Calculated properties

ordered Pt2Ge0.5Si0.5(010) slab (C2/m, no. 12), 6.0 Å slab
functional: DFT (PBE)
calculated band gap: 0.00 eV

ordered Ge0.5Si0.5O2(010) slab (Pc, no. 7), 15.3 Å slab
functional: DFT (PBEsol)
calculated band gap: 1.65 eV

Ga2NAs (Pmn21, no. 31)
functional: DFT (PBE)
calculated band gap: 0.00 eV

CsCl-type KCl
functional: PBE0@PBE
calculated band gap: 7.12 eV
measured: KCl (Fm-3m): band gap = 8.7 eV

Zn4S2SeTe (Pm)
functional: HSE06@PBE
calculated band gap: 1.57 eV

cotunnite-type CaH2 (Pnma)
functional: r2SCAN meta-GGA
calculated band gap: 3.51 eV

ordered Al0.25Ga0.75P (P-43m, no. 215)
functional: PBE0
calculated band gap: 3.00 eV

Bi2SbGaTe6 (Cm, no. 8), sheet, 1L
functional: rev-vdW-DF2
calculated band gap: 0.25 eV

CoSbO4(110) slab (Imma, no. 74), 4.2 Å slab
functional: HSE03
calculated band gap: 2.59 eV

wurtzite CdSe(10-10) slab (P63mc, no. 186), 11.4 Å slab
functional: HSE06+D3(BJ)
calculated band gap: 2.00 eV
measured: bulk CdSe (P63mc): band gap = 1.7 eV (bulk)

WSSe (Pm, no. 6), sheet, 2L
functional: PBE+D3(BJ)
calculated band gap: 1.24 eV
measured: WSSe (P3m1): optical gap = 1.89 eV (film, 1 layer, 4 K, reflectance contrast and photoluminescence)

C(111) slab (Fd-3m, no. 227), H-passivated thin film, t = 14.4 Å
functional: DFT-LDA
calculated band gap: 2.76 eV
measured: bulk C (diamond II, Fd-3m): band gap = 5.47 eV

GaScO3 (P3m1, no. 156)
functional: HSE06 hybrid DFT
calculated band gap: 3.32 eV

ZrSiO4 (I-4m2), (100) surface, 7.4 Å film
functional: DFT (PBE)
calculated band gap: 3.04 eV
measured: bulk ZrSiO4 (amorphous): band gap = 6.0 eV

ordered Mg0.5Hg0.5Te(11-20) slab (R3m, no. 160), 6.9 Å slab
functional: HSE06@PBE
calculated band gap: 1.97 eV

wurtzite CdTe(11-20) slab, 9.2 Å slab
functional: PBE0@PBE
calculated band gap: 2.97 eV
measured: CdTe (P63mc): band gap = 1.47 eV (film, UV-Vis absorption)

rutile HfO2 (P42/mnm, no. 136)
functional: DFT (PBE)
calculated band gap: 3.98 eV
measured: HfO2 (phase not stated): band gap = 5.68 eV

ordered Ge0.25Si0.75(11-20) slab (R3m, no. 160), H-passivated thin film, t = 3.9 Å
functional: r2SCAN+rVV10
calculated band gap: 2.38 eV

NaCl(110) slab, 11.9 Å slab
functional: HSE06@PBE
calculated band gap: 5.66 eV
measured: bulk NaCl (NaCl structure, Fm-3m): band gap = 8.5 eV (approximate value)

ThPd2Si2(100) slab (I4/mmm, no. 139), 6.3 Å slab
functional: DFT-LDA
calculated band gap: 0.00 eV

RbTl3Ga4Se4Te4 (C222, no. 21)
functional: DFT (PBEsol)
calculated band gap: 0.75 eV

TiSb2(101) slab (I4/mcm, no. 140), 8.7 Å slab
functional: DFT (PBEsol)
calculated band gap: 0.00 eV

Re3Se4Cl (P-1, no. 2), sheet, 2L
functional: r2SCAN+rVV10
calculated band gap: 1.26 eV
measured: bulk Re3Se4Cl (P-1): optical gap = 1.48 eV (photoluminescence)

L10 NiCu (P4/mmm)
functional: DFT (PBEsol)
calculated band gap: 0.00 eV

C40 TaSi2
functional: DFT-LDA
calculated band gap: 0.00 eV
measured: band gap = 0 eV (a metal, no gap)

cubic PdSe2(100) slab, 12.4 Å slab
functional: PW91
calculated band gap: 0.00 eV
measured: bulk PdSe2 (Pbca): band gap = 0.4 eV (powder, resistivity)

ordered In0.6Ga0.4P0.6As0.4 (R3m, no. 160)
functional: DFT-LDA
calculated band gap: 0.00 eV

CGeSi4(100) slab (Imm2, no. 44), 3.6 Å slab
functional: DFT (PBEsol)
calculated band gap: 0.21 eV

ScPtBi (F-43m)
functional: r2SCAN meta-GGA
calculated band gap: 0.00 eV

GeP (C2/m), sheet, 1 layer
functional: HSE06@PBE
calculated band gap: 2.35 eV
measured: bulk GeP (C2/m): band gap = 0.9 eV

Bi3SbTe6 (Pm), sheet, 2 layers
functional: PBEsol+D3
calculated band gap: 0.55 eV

I-Cu2WS4, sheet, 2L
functional: DFT-LDA
calculated band gap: 1.50 eV
measured: Cu2WS4 (I-42m): optical gap = 2.1 eV (roughly, at an unstated temperature, by diffuse reflectance, on a powder)